optB86b-vdW predicts that Al₂As₂Sc₂TaV (Pm) (1 + 1 superlattice) has a density of states within about 0.4 eV of the Fermi level of 0.470 states/eV per atom. DFT-r2SCAN predicts that tantalum niobium carbide (TaNbC) (P3m1) has a density of states within about 0.4 eV of the Fermi level of 0.309 states/eV per atom. RPBE gives manganese cobalt silicide (MnCoSi) (P6₃/mmc) a density of states within about 0.4 eV of the Fermi level of 0.764 states/eV per atom, a spin polarisation near the Fermi level of -17.59 % and a largest spin moment on one atom of 2.109 μB. Measurements on MnCoSi (Pnma) find an ordered moment of 2.6 μB (for Mn, 4.2 K, neutron diffraction). rev-vdW-DF2 gives Ge4S3Se4Te (P3m1) a density of states within about 0.4 eV of the Fermi level of 0.366 states/eV per atom.